Simulation summary

Task: estimate the PBE+D3(BJ) result for neutral W_Ta in TaWS2Se2 (space group P3m1, #156) (24-atom host supercell, chemical potentials taken from the elemental phases).
Answer: defect formation energy 0.65 eV

Q: What does DFT-LDA give for a sheet of carbon (C) (space group R-3m, #166) (2 layers thick)?
A: The cleavage energy is 0.20 J/m^2.

Task: estimate the DFT-LDA result for alpha-stannous sulfide (space group Pnma, #62).
Answer: average volume per atom 23.0 Å³/atom
Experimentally, it has a volume of 24.31 Å³/atom (diffraction).

Task: estimate the PBE+rVV10L result for a (001) slab of MgTiN2 (space group Pnma, #62) (slab thickness = 10.7 Å).
Answer: calculated bandgap energy 1.22 eV

Q: What does PET-OMat-S (machine-learned potential) give for a sheet of In5GaSe6?
A: The E_f is -0.53 eV atom⁻¹.

Task: estimate the DFT (PBE) result for a (111) film of Ag3Au (about 7 Å thick).
Answer: vacuum work function 4.70 eV

Q: What does DFT-LDA give for a (001) slab of elemental iron (Fe) (space group Fm-3m, #225) (slab thickness = 13.6 Å) (remark: doubtful)?
A: The vacuum work function is 4.73 eV.
Experimentally, Fe (Im-3m) has a work function of 4.4 eV ((001) face, approximate value).

Task: estimate the SevenNet-0 (machine-learned potential) result for GeSi2C2Sn (space group P3m1, #156).
Answer: average volume per atom 15.7 Å³/atom

Q: What does SevenNet-0 (machine-learned potential) give for TiNiGeSi (space group Pmn21)?
A: The lowest optical phonon frequency at Γ (imaginary shown as negative) is 71.22 cm^-1.

Task: estimate the DFT (PBEsol) result for neutral V_Si in elemental silicon (Si) (32-atom simulation cell) (remark: doubtful: the moment doesn't fit the electron count, so bands are partly filled on this k-mesh).
Answer: total magnetic moment per cell 0.664 μ_B and maximum site-projected spin moment 0.038 μ_B

Q: What does PBE+D3(BJ) give for N_O in montroydite (mercury monoxide) (1 out of 16)?
A: The calculated largest energy gap near the Fermi level is 0.618 eV and the calculated electronic gap between occupied and empty levels is 0.618 eV.
When undoped HgO (Pnma) is measured, the band gap is 2.19 eV (powder, photoconductivity).

Task: estimate the EAM (force field) result for AgCuAl (space group P3m1, #156).
Answer: shear modulus (VRH average) 37.21 GPa, E_Hill 101.2 GPa, elastic constant C11 180.6 GPa, elastic constant C12 95.32 GPa, elastic constant C13 84.28 GPa and elastic constant C33 192.5 GPa